Computed values

formula  symmetry  theory  average volume per atom [A^3/atom]  experiment
Sn3GeC4  P-43m  revTPSS  15  -
Al2Se3  P3m1  r2SCAN+rVV10  23  Al2Se3 (Cc): volume = 24.63 Å³/atom (diffraction)
Pt5Cu2Ga  Pbam, no. 55  PET-OMAD-S (machine-learned potential)  14  -
Hf4RuZn3  P4/mmm, no. 123  r2SCAN  17  -
KCl  -  LDA  28  volume = 30.94 Å³/atom (diffraction)
Y6AsBi4Sb  C2, no. 5  PBEsol  29  -
MnCoFe3Ni3  I4mm  MEAM (force field)  12  -
Ti8Si2CN3  Cm, no. 8  PBEsol  12  -
Na2CN2  C2/m, no. 12  r2SCAN  13  -
InAlGa2P3Sb  Pm  MACE-MPA-0+D3(BJ) (machine-learned potential)  24  -
TiW3  Immm, no. 71  r2SCAN  16  -
HfZrMoO6  Cm  r2SCAN  11  -